Simulation summary

revPBE+D3 predicts that zircon TbVO4 has a formation energy per atom of -2.94 eV per atom.
Experiment gives AlP (F-43m) a zone-centre LO phonon of 62.1 meV (zincblende). BLYP gives B3 AlP a frequency of the highest optical mode at Γ with LO–TO splitting of 472 1/cm and a LO phonon frequency at Γ of 472 1/cm.
When RbClO3 (R3m) is measured, the volume is 17.51 Å³/atom (diffraction). r2SCAN+D4 predicts that RbClO3 in #160 has a V/N of 17.0 A^3/atom.
When BeI2 (phase not stated) is measured, the formation enthalpy is -192.6 kJ/mol. r2SCAN0 gives BeI2 in #142 a formation energy per atom of -0.74 eV per atom.
When EuCd2P2 (P-3m1) is measured, the band gap is 1.23 eV (4 K, infrared transmission edge). hybrid DFT (HSE06) gives EuCd2P2 in #164 (geometry optimized with r2SCAN) a computed VBM–CBM gap of 0.93 eV.
PBE+D3 predicts that huntite-type YAl3(BO3)4 has a bulk modulus K of 194 GPa.
When YTaO4 (P2/c) is measured, the optical gap is 5.1 eV (at an unstated temperature, from absorption and luminescence, on a powder). HSE06, corrected for spin-orbit coupling gives M'-type YTaO4 a computed VBM–CBM gap of 5.74 eV.
r2SCAN0 predicts that (NH4)6Sb4(SO4)3F12 in #143 has a computed VBM–CBM gap of 6.56 eV.
Experimentally, CdSnAs2 (I-42d) has a formation enthalpy of -60.7 kJ/mol. OFR2 predicts that chalcopyrite CdSnAs2 has a formation energy per atom of -0.16 eV per atom.
DFT (r2SCAN) gives Cr5Si3 in #140 a cohesive energy per atom of 4.12 eV per atom.
Experiment gives La2S3 (γ, Th3P4-defect structure, I-43d) an optical gap of 2.9 eV. HSEsol predicts that alpha-La2S3 has a computed smallest valence-to-conduction band separation at the same k-point of 1.57 eV.
DFT (LDA) gives Ti2GeC MAX phase an aggregate shear modulus of 121 GPa, a tensile modulus (isotropic) of 296 GPa, an isotropic Poisson's ratio of 0.225, a C11 of 324 GPa, a C12 of 90.0 GPa and a C13 of 115 GPa.
When HgIn2Te4 (I-42m) is measured, the bulk modulus is 29.9 GPa (defect stannite, single crystal, 77 K, ultrasonic). optB86b-vdW gives defect stannite HgIn2Te4 a bulk modulus K of 28 GPa.
In experiments on CsSmCdSe3 (Cmcm), the band gap is 2.47 eV (single crystal, (010) face). B3LYP gives CsSmCdSe3 in Cmcm (on the r2SCAN+rVV10 structure) (remark: 4f levels left out) a computed smallest valence-to-conduction band separation at the same k-point of 3.37 eV.
In the lab, TiS2 (P-3m1) shows a formation enthalpy of -407 kJ/mol (powder, thermochemical tables of Kubaschewski et al.). revTPSS gives 1T-TiS2 a formation energy per atom of -1.35 eV per atom.
Experimentally, CoPt3 (Pm-3m) has a saturation moment per atom of 0.61 μB. r2SCANh predicts that CoPt3 in #221 has a magnetic moment of 0.82 μ_B/atom.
As measured, Cu2CdSiS4 (Pmn21) has a band gap of 2.45 eV (orthorhombic). hybrid DFT (HSE06) predicts that wurtzite-stannite Cu2CdSiS4 has a computed VBM–CBM gap of 2.34 eV.
vdW-DF3-opt2 gives CsInCl3 in #87 a formation energy per atom of -1.66 eV per atom.
As measured, NaSb (P21/c) has a band gap of 0.8 eV (monoclinic, approximate). G0W0 and the Wannier-Mott model, for the lowest exciton, which may be dark or indirect gives NaSb in #14 (r2SCAN+rVV10 optimized structure) (remark: estimated for the indirect exciton, with the direct one at 1.29 eV, and with the binding by the Wannier–Mott model) a computed optical gap E_opt of 1.10 eV.
When As2O3 (P21/c) is measured, the formation enthalpy is -664 kJ/mol, or -1.38 eV/atom (monoclinic, 298.15 K). BEEF-vdW, with its ensemble's spread predicts that claudetite (As2O3) in P21/c has a formation energy per atom of -1.20 eV per atom.
Experiment gives Cu2ZnSnSe4 (tetragonal, I-4) a band gap of 1.0 eV. PBEsol-1/2 predicts that Cu2ZnSnSe4 in I-42m (on the r2SCAN structure) has a computed smallest valence-to-conduction band separation at the same k-point of 0.44 eV.
HSE06+D3 gives RbInS2 in #15 a formation energy per atom of -1.14 eV per atom.
DFT (r2SCAN) gives BaTi4O9 in #59 (remark: of the electrons alone, at long wavelengths) an optical birefringence of 0.0692.
Experiment gives Gd (P63/mmc) a shear modulus of 22.2 GPa (300 K), a Young's modulus of 56 GPa, a Poisson's ratio of 0.26 (298 K), a C11 of 67.8 GPa (hexagonal, single crystal, 298 K), a C12 of 25 GPa (hcp, single crystal, 298 K) and a C13 of 21.32 GPa (hexagonal, single crystal, 298 K). optB88-vdW predicts that hcp Gd in #194 has an aggregate shear modulus of 22.5 GPa, a tensile modulus (isotropic) of 56.2 GPa, an isotropic Poisson's ratio of 0.246, a C11 of 70.8 GPa, a C12 of 25.2 GPa and a C13 of 16.8 GPa.
Measurements on LiBO2 (P21/c) find a = 5.853, b = 4.346 Å (monoclinic, infinite BO2 chains, single crystal, P2_1/c setting, single-crystal XRD, on the paper's own axes). PBE+D3 gives alpha-LiBO2 a length of lattice vector a of 5.838 angstrom, a lattice parameter b of 4.374 angstrom, a unit-cell parameter c of 6.374 angstrom and a lattice angle β of 115.37 degrees.
Measurements on MnTe2 (Pa-3) find an ordered moment of 4.28 μB (for Mn, 4 K, neutron diffraction). hybrid DFT (HSE06) predicts that pyrite-type MnTe2 in #205 has a spin moment at the Mn site of 4.54 Bohr magnetons.
In the lab, Mn2SiO4 (Pnma) shows an ordered moment of 5 μB (orthorhombic, for Mn, 4.2 K). revPBE gives Mn2SiO4 in #62 a spin moment at the Mn site of 4.17 Bohr magnetons.
Experiment gives CuS0.5O2.5 (alloy, C2/m) a saturation moment per atom of 0.0575 μB (along b, 1.5 K, neutron diffraction). vdW-DF3-opt2 predicts that dolerophanite (Cu2O(SO4)) (remark: in its own antiferromagnetic order) has a magnetic moment of 0.00 μ_B/atom.
In the lab, ZnSeO3 (Pbca) shows a volume of 13.40 Å³/atom (diffraction). BLYP predicts that ZnSeO3 in #61 has a V/N of 16.7 A^3/atom.
When Cu3Mg(OH)6Cl2 (P-3m1) is measured, the volume is 10.88 Å³/atom (293 K, diffraction). HSE06+D3 gives haydeeite (Cu3Mg(OH)6Cl2) a V/N of 10.5 A^3/atom.
Experiment gives CaO (Fm-3m) a = 4.811 Å. DFT (r2SCAN) predicts that rock-salt CaO in Fm-3m has a length of lattice vector a of 4.795 angstrom.
Experimentally, LiNiPO4 (Pnma) has a = 10.02 Å (olivine, orthorhombic Pnma, Pnma setting, on the paper's own axes). BLYP gives LiNiPO4 in Pnma a length of lattice vector a of 10.236 angstrom, a lattice parameter b of 5.986 angstrom and a unit-cell parameter c of 4.763 angstrom.